Computed values

C14H6Mn2O6 (P-1, #2), 6 GPa | HSE06+D3 | a 6.111 Å | lattice constant b 6.224 Å | lattice parameter c 7.844 Å | density ρ 2.370 g/cm^3 | average distance from each atom to its closest neighbor 1.178 Å | minimum first-shell coordination distance d_min of H 1.068 Å; vs experimental value: C14H6Mn2O6 (P-1): a = 6.764, b = 6.99, c = 8.232 Å (single crystal, 150 K, single-crystal X-ray diffraction, on the paper's own axes)
ZrMoSi (Pnma, #62), ε_biax = +1.5% in the (001) plane | r2SCAN | a 7.094 Å | lattice constant b 3.577 Å | lattice parameter c 8.145 Å | density ρ 6.917 g/cm^3 | average distance from each atom to its closest neighbor 2.619 Å | minimum first-shell coordination distance d_min of Zr 2.781 Å
Nb2Ru5Al (Pmmm, #47) | r2SCAN | a 3.538 Å | lattice constant b 4.051 Å | lattice parameter c 8.198 Å | density ρ 10.15 g/cm^3 | average distance from each atom to its closest neighbor 2.669 Å
Mn2CoAl3 (P4/mmm, #123), ε_biax = +1.5% in the (001) plane | PBEsol | a 2.809 Å | lattice parameter c 9.379 Å | density ρ 5.605 g/cm^3 | average distance from each atom to its closest neighbor 2.507 Å | minimum first-shell coordination distance d_min of Mn 2.565 Å | largest Mn–ligand distance in the first coordination shell 2.809 Å
Hf2Ti2Cr3N7 (R3m), at 12 GPa | PBEsol | a 3.023 Å | lattice parameter c 48.54 Å | density ρ 9.167 g/cm^3 | average distance from each atom to its closest neighbor 2.070 Å | minimum first-shell coordination distance d_min of Cr 2.024 Å | largest Cr–ligand distance in the first coordination shell 2.064 Å
Ti2InGe (P4/mmm, #123) | PBEsol | a 2.915 Å | lattice parameter c 7.924 Å | density ρ 6.985 g/cm^3 | average distance from each atom to its closest neighbor 2.767 Å
HfZr3N4 (C2/m, #12), +0.75% axial strain in the [100] direction | r2SCAN | a 10.80 Å | lattice constant b 3.220 Å | lattice parameter c 5.591 Å | density ρ 8.815 g/cm^3 | average distance from each atom to its closest neighbor 2.258 Å | minimum first-shell coordination distance d_min of N 2.235 Å
YWN3 (C2/c, #15), 7.5 GPa | HSE06 | a 10.63 Å | lattice constant b 9.035 Å | lattice parameter c 5.976 Å | density ρ 7.657 g/cm^3 | average distance from each atom to its closest neighbor 1.908 Å | minimum first-shell coordination distance d_min of W 1.763 Å